Simulation summary

When LaY2NC2 in P-3m1, #164 (ε_biax = +1% in the (0001) plane) is calculated with PBEsol, the lowest ω_opt(Γ) (< 0 if imaginary) is 105.9 cm⁻¹.
When Ca2IrPt3 in R-3m is calculated with HSE06, the near-Fermi-level density of states (DOS, window half-width ≈ 0.2 eV) is 0.292 states/eV per atom, the Hill shear modulus is 76.99 GPa, the Hill-averaged Young's modulus is 198.1 GPa, the elastic stiffness c11 is 260.2 GPa, the elastic stiffness c12 is 104.9 GPa and the elastic stiffness c13 is 92.39 GPa.
When Ca2SnTe3 in Immm, #71 (uniaxial strain ε = +1% along [010]) is calculated with LDA, the strain energy Es is 1.083 meV/atom and the applied uniaxial stress (σ > 0 for tension) is 1.107 GPa.
We ran MACE-MPA-0 (machine-learned potential) on fluorite-type PtSn2 in Fm-3m and found that its lowest ω_opt(Γ) (< 0 if imaginary) is 108.9 cm⁻¹.
When As4SiS8 in F-43m, #216 (at p = 1 GPa) is calculated with r2SCAN, the lowest ω_opt(Γ) (< 0 if imaginary) is 49.42 cm⁻¹, the one-third of the trace of the high-frequency dielectric tensor is 10.15, the mean long-wavelength refractive index is 3.186 and the ne − no is 0.000.
Measurements on unstrained Nb (Im-3m) find a volume of 18.07 Å³/atom (diffraction). We ran LDA on Nb (niobium metal) (ε_biax = -1% in the (001) plane) and found that its V/N is 17.2 Å³ per atom.
When Ba3Sr3As4P2 in P-62m, #189 is calculated with MACE-MPA-0 (machine-learned potential) (remark: without LO-TO splitting), the ω_max(Γ) is 313 cm⁻¹.
When Pb4SSe2Te in Pmm2, #25 is calculated with optB86b-vdW, the heat of formation is -0.53 eV/atom.